DFT results

formula, symmetry, case, observed, method, remark, theoretical Eg [eV]
NbVWS8, No. 8, -, -, PBEsol, -, 0.00
Li4In3GaSe8, No. 160, "+1% equibiaxial strain in (0001), other strain components zero", -, PBE, doubtful: the gap is so narrow that the bands may be crossed or inverted, 0.07
strontium zirconium trioxide (SrZrO3), No. 63, -1.5% biaxial strain parallel to (001), -, PBEsol, -, 3.45
WZ indium monoarsenide, -, -1.5% biaxial strain parallel to (0001), "InAs (wurtzite, P63mc): band gap = 0.48 eV (nanostructure, 10 K, polarized photocurrent spectroscopy)", B3PW91, -, 0.54
zirconium titanate (ZrTiO4), No. 65, +0.75% [100]/[001] shear strain, "unstrained ZrTiO4 (alloy, Pbcn): band gap = 3.65 eV (diffuse reflectance at room temperature)", HSE06, -, 3.60
WMoTe4, -, "sheet, uniaxially strained by -1% along a shortest lattice vector", -, PBEsol, -, 0.00
TaInB4, No. 47, -, -, PBE, -, 0.00
AlB5N6, No. 189, under uniaxial strain of +3% in the [1-100] direction, -, rev-vdW-DF2, -, 3.67
HfZrTi2O8, I-4m2, -, -, PBEsol, -, 3.53
PtFe, No. 166, -, "PtFe (P4/mmm): band gap = 0 eV (metallic, no gap)", LDA, -, 0.00
Cd3SSe2, Imm2, -, -, PBE, -, 0.62
SiGe, No. 166, -, "Si0.5Ge0.5 (alloy, amorphous): optical gap = 1.45 eV (film, hydrogenated a-Si,Ge:H, about 50 at.% Ge, glow discharge, Tauc plot)", HSE06@PBE, -, 0.97